DFT results

Formula & Symmetry & Case & experiment & Method & Remark & Result \\
\hline
MnFePtCo & Imm2 & -3.6% uniaxial strain along [100], other dimensions held & - & HSE12s & doubtful: it relaxed to a cell whose proportions differ from the given one's by over 8% & D(E) averaged from about 0.4 eV below to about 0.4 eV above E$_{F}$ 0.329 states/eV per atom; largest on-site spin moment 4.441 Bohr magnetons; elastic strain energy 16.80 meV per atom; longitudinal stress in uniaxial tension (+) or compression (−) -4.676 GPa \\
LiCaCl$_{3}$ & Cmc2$_{1}$, no. 36 & - & - & HSE06+BSE & - & binding energy E$_{b}$ of the lowest-energy direct exciton 1.125 eV; E$_{opt}$ (first bright exciton) 5.952 eV; real part of the complex refractive index at 589 nm with excitonic effects 1.883 \\
Ti$_{8}$Fe$_{3}$Ag & P4/mmm, no. 123 & - & - & PBEsol & - & E$_{f}$ -0.2 eV atom⁻¹ \\
C$_{4}$H$_{5}$N$_{3}$O$_{2}$ & P1, no. 1 & at 8 GPa & - & HSE06+D3 & - & longest C bond length in the first coordination shell 1.387 Å; volumetric strain -22.55 % \\
InSn & P-6m2, no. 187 & - & - & r2SCAN & - & volume 27 Å³ per atom \\
Ti$_{5}$Al$_{11}$ & P4mm, no. 99 & - & - & PBEsol & - & volume 16 Å³ per atom \\
SrCu$_{2}$GeSb$_{2}$ & P-3m1, no. 164 & +1% biaxial strain in the (0001) plane & - & r2SCAN & - & volume 23 Å³ per atom \\
ordered WSe$_{1.6}$Te$_{0.4}$ & P3m1, no. 156 & - & - & r2SCAN+rVV10 & - & D(E) averaged from about 0.4 eV below to about 0.4 eV above E$_{F}$ 0.411 states/eV per atom \\
Nb2WMo4 & Fmm2 & +2.4% uniaxial strain along [010] & - & r2SCAN & - & volume 16 Å³ per atom \\
Y3ScGa2Se6 & Cm & -0.8% biaxial strain in the (100) plane & - & PET-OMAD-S (machine-learned potential) & - & elastic strain energy 0.952 meV per atom; mean in-plane normal stress in the tension-positive convention -0.813 GPa \\
SnTiO3 & I4/m & - & SnTiO3 (R-3): band gap = 1.82 eV (powder, diffuse reflectance) & HSEsol & - & computed band gap E$_{g}$ 2.2 eV \\
Au$_{4}$Ag$_{2}$Cd$_{3}$ & C2/m, no. 12 & -0.8% biaxial strain in the (010) plane & - & r2SCAN+D3(BJ) & - & D(E) averaged from about 0.2 eV below to about 0.2 eV above E$_{F}$ 0.290 states/eV per atom; elastic strain energy 1.156 meV per atom; mean in-plane normal stress in the tension-positive convention -1.282 GPa \\